Computed values

Q: What does PET-OMat-S+D3(BJ) (machine-learned potential) give for Al$_2$InScN$_4$ (space group No. 115) (at 10 GPa)?
A: The mean atomic volume is 11.9 A^3/atom.

As measured, unstrained ScB2 (P6/mmm) has a volume of 10.08 Å³/atom (diffraction).
Task: estimate the DFT-LDA result for AlB2-type scandium diboride ((0001) biaxial strain, ε = +0.8%).
Answer: mean atomic volume 9.7 A^3/atom